DFT results

| Formula | Space group | Case | Theory | Remark | Result | experiment |
|---|---|---|---|---|---|---|
| ZrTiLiIn | P4mm | - | MACE-MPA-0 (machine-learned potential) | - | Hill shear modulus 24.30 GPa; E_Hill 65.12 GPa; C11 71.23 GPa; C12 59.56 GPa; C13 69.59 GPa; C33 96.24 GPa | - |
| Cs4Br3I | Cmmm | - | r²SCAN+SOC | - | E_f -2.05 eV per atom | - |
| InAl4N5 | R-3m | at 12 GPa | PET-MAD-S 1.6+D3(BJ) (machine-learned potential) | - | average lattice thermal conductivity at 300 K 23.96 W/m·K; in-plane (⊥ c) lattice thermal conductivity at 300 K 27.44 W/m·K; lattice thermal conductivity κL along c at 300 K 16.99 W/m·K; Tr(κL)/3 at 300 K with zero isotopic mass variance 23.99 W/m·K | - |
| In3AlP3Sb | Pmm2 | ε_biax = +3% in the (100) plane, all other strains zero | HSE06 | - | calculated electronic band gap 0.75 eV | - |
| AgCuAl6 | Fm-3m | - | PET-OMAD-S (machine-learned potential) | without LO-TO splitting | top zone-centre optical mode 359 1/cm | - |
| MnIr2 | Cmmm | +3.6% uniaxial strain along [010], other dimensions held | PBEsol | - | electronic density of states near the Fermi level (within about 0.2 eV) 0.956 states/eV per atom; electron spin polarization in an energy window around EF 38.24 %; highest spin magnetic moment among all atomic sites 2.640 Bohr magnetons | - |
| zinc-blende ZnSe | - | P = 2 GPa | r2SCAN | - | average ε∞ 6.377; static refractive index n(0) averaged over directions 2.525; refractive index difference ne − no 0.000 | ZnSe (F-43m) at ambient pressure: electronic permittivity = 6.2; ZnSe (cubic, F-43m) at ambient pressure: refractive index = 2.6 (single crystal, at 633 nm) |
| Zn5S4Te | R3m | - | Stillinger-Weber (force field) | without LO-TO splitting | top zone-centre optical mode 453 1/cm | - |
| hexagonal delafossite ScCuO2 | - | under uniaxial strain of +1% in the [0001] direction | r2SCAN | - | mean transverse normal strain -0.346 % | - |
| Zr2TaNbO8F2 | P2 | biaxially strained by +0.75% in the (001) plane | HSE06 | - | calculated smallest direct gap 4.926 eV; energy relative to the unstrained structure 1.456 meV per atom; mean in-plane normal stress in the tension-positive convention 2.330 GPa | - |
| CuAl2AsSe2 | I-4m2 | - | LDA+U | - | electron effective mass m* 0.16 m_0 | - |
| In3BAs3Sb | Pm | - | PET-MAD-S 1.6 (machine-learned potential) | without LO-TO splitting | top zone-centre optical mode 520 1/cm | - |